First-principles data

[r2SCAN] LaGdAc2O6 (Pm): largest site-resolved magnetic moment = 6.85 μ_B
[PBE] CaAuBi (F-43m): E_f = -0.74 eV per atom
[RPBE] Te2I (P4/nmm), compare: structure: volume calculated with the RPBE functional = 46.24 Å^3/atom, RPBE enthalpy of formation ΔH_f at 0 K = 0.006 eV per atom [lab value: Te2I (Pnma): volume = 35.98 Å³/atom (diffraction)]
[r2SCAN+rVV10] Ra2RuH6 (11-20) surface (P63mc): γ_surf = 0.82 J/m2